Calculated properties

* orthorhombic F (Fmmm, orthorhombic): PBEsol+D3 (remark: without LO-TO splitting) maximum zone-center phonon frequency (no LO-TO splitting) 1009 cm^-1
* monoclinic Cd3 Mg2 S2 Se3 (Cm, monoclinic): PET-OMat-S (machine-learned potential) cell volume per atom 27 Å3/atom
* cubic MgTiIrGa intermetallic (F$\bar{4}$3m, cubic), under uniaxial strain of +2% in the [111] direction: hybrid DFT (HSE06) calculated bandgap 1.6 eV
* tetragonal LuCuIn$_{3}$ intermetallic (I4mm, tetragonal): WC cell volume per atom 22 Å3/atom
* InGeTe2 (R-3m), +3% biaxial strain in the (0001) plane, other dimensions held: DFT (PBEsol) (remark: without LO-TO splitting) maximum zone-center phonon frequency (no LO-TO splitting) 134 cm^-1
* Ruddlesden-Popper Sr$_{2}$TiO$_{4}$ (I4/mmm, tetragonal), shear strain of +3.6% between the [110] and [001] directions: DFT (PBEsol) ε$_{s}$ 64 [observed: unstrained Sr2TiO4 (I4/mmm): static permittivity 37 (ceramic, microwave frequency)]
* hexagonal Hf$_{4}$AgZnN$_{2}$ (hafnium silver zinc nitride) (P$\bar{6}$m2, hexagonal): hybrid DFT (HSE06) formation energy -0.9 eV atom⁻¹
* trigonal YCuTe$_{2}$ (yttrium copper telluride) (P$\bar{3}$m1, trigonal): DFT (r2SCAN) calculated bandgap 0.5 eV [observed: band gap 0.6 eV (low-temperature trigonal, ceramic)]